crystal; symmetry; case; theory; result; measured
β-MgSO4; -; -; PBE0@PBE; "calculated maximum bandgap in the neighbourhood of the Fermi energy 8.575 eV; calculated electronic gap between occupied and empty levels 8.575 eV"; -
HfO2; P42/nmc; neutral Hf vacancy, 24-atom cell; HSE06@PBE; "calculated maximum bandgap in the neighbourhood of the Fermi energy 3.605 eV; calculated electronic gap between occupied and empty levels 1.500 eV; total spin magnetic moment of the cell 4 Bohr magnetons; largest atomic spin magnetic moment 0.412 Bohr magnetons"; undoped HfO2 (phase not stated): band gap 5.5 eV (bulk)
SnC; P63mc; V substituting for Sn (site 2 of 2), under +0.8% of biaxial strain in the (0001) plane, 25% V; PBEsol0; "calculated maximum bandgap in the neighbourhood of the Fermi energy 0.220 eV; calculated electronic gap between occupied and empty levels 0.000 eV; total spin magnetic moment of the cell 1 Bohr magnetons; largest atomic spin magnetic moment 0.946 Bohr magnetons"; -
InGa3N4; #156; -; revPBE+D3(BJ); "calculated maximum bandgap in the neighbourhood of the Fermi energy 0.767 eV; calculated electronic gap between occupied and empty levels 0.767 eV"; InGa3N4 (alloy, P63mc): band gap 2.55 eV (film, 105 nm, 295 K, optical transmission)
Al2O3; #160; neutral point defect V_O (site 1 of 3), 35-atom supercell; mBJ; "calculated maximum bandgap in the neighbourhood of the Fermi energy 5.114 eV; calculated electronic gap between occupied and empty levels 5.114 eV"; undoped Al2O3 (α, R-3c): band gap 8.7 eV (single crystal)
Sn2SSe3; #156; neutral point defect S_Se (site 1 of 3), 24-atom supercell; HSE06@PBE; "calculated maximum bandgap in the neighbourhood of the Fermi energy 1.206 eV; calculated electronic gap between occupied and empty levels 1.206 eV"; -
GeSiO4; #20; neutral point defect Ge_Si, 24-atom supercell; r2SCAN meta-GGA; "calculated maximum bandgap in the neighbourhood of the Fermi energy 4.855 eV; calculated electronic gap between occupied and empty levels 4.855 eV"; -
K2MgZnF6; #139; point defect Na_K, 1 out of 6; DFT (PBE); "calculated maximum bandgap in the neighbourhood of the Fermi energy 5.353 eV; calculated electronic gap between occupied and empty levels 5.353 eV"; -